DFT results

* Y4Pt3Ag (Pm): r2SCAN meta-GGA plasma frequency 3.44 eV, rms Fermi velocity 4.08 ×10⁵ m/s, resistivity times mean free path 18.0 ×10⁻¹⁶ Ω m², lowest plasma frequency 2.73 eV, highest plasma frequency 3.87 eV, resistivity times mean free path along best axis 14.3 ×10⁻¹⁶ Ω m²
* Y2Pt4Ga5 (Fmmm): r2SCAN meta-GGA elastic constant (C11) 219 GPa, elastic constant (C12) 89.6 GPa, elastic constant (C13) 107 GPa, elastic constant (C22) 186 GPa, elastic constant (C23) 111 GPa, elastic constant (C33) 233 GPa
* La5RuZn2 (Pbam): r2SCAN meta-GGA colour CIELAB (L*) 81, colour CIELAB (a*) -2, colour CIELAB (b*) 4, colour CIELAB (C*) 4
* Mg3Pt4In (I4/mmm): r2SCAN meta-GGA (remark: metallic, and in good metals electrons carry most of the heat) bulk over shear modulus 2.06, longitudinal sound speed 4.37 km/s, transverse sound speed 2.37 km/s, mean sound speed 2.65 km/s, Debye temperature 313 K, minimum lattice thermal conductivity 0.80 W/(m K)
* Cs6HI2Cl3 (C2/m): r2SCAN+rVV10 electrons per atom (filled shells, Cl 3p) 5.8, band centre from the valence band top (filled shells, Cl 3p) -2.55 eV
* Mg2Se3O8 (C2/c): HSE06 hybrid DFT calculated least direct gap 5.46 eV, calculated band gap with spin-orbit coupling 5.43 eV
* NbIrSi (Pnma): r2SCAN meta-GGA nearest neighbours (Ir–Si) 2.40 Å, nearest neighbours (Nb–Si) 2.68 Å
* ScPdGa (Pnma): r2SCAN meta-GGA mean Bader basin volume (Sc) 11.3 Å³, mean Bader basin volume (Pd) 23.2 Å³, mean Bader basin volume (Ga) 17.3 Å³
* Ag2MnInSe4 (I-4): r2SCAN + SOC magnetic anisotropy constant -0.067 MJ/m³, magnetic anisotropy energy -0.087 meV per magnetic atom, spin magnetisation 0.22 T
* NbW2Mo3 (Imma): r2SCAN meta-GGA electrons per atom (filled shells, Nb 4d) 4.2, band centre from the Fermi level (filled shells, Nb 4d) -2.47 eV, electrons per atom (filled shells, W 5d) 4.9, band centre from the Fermi level (filled shells, W 5d) -2.89 eV, electrons per atom (filled shells, Mo 4d) 5.2, band centre from the Fermi level (filled shells, Mo 4d) -2.75 eV
* cubic NaMgF3: r2SCAN meta-GGA energy of formation -3.46 eV/atom; vs expt.: NaMgF3 (Pnma): formation enthalpy = -1716 kJ/mol, or -3.557 eV/atom (298 K)
* Na3Mn2Se4 (C2/c): r2SCAN+rVV10 shifted to the HSE06 gap refractive index at long wavelengths 3.04, electronic permittivity 9.22, refractive index at 589 nm 2.44, birefringence at long wavelengths 0.933, birefringence at 589 nm 0.701, onset of direct absorption at 1 per μm 0.78 eV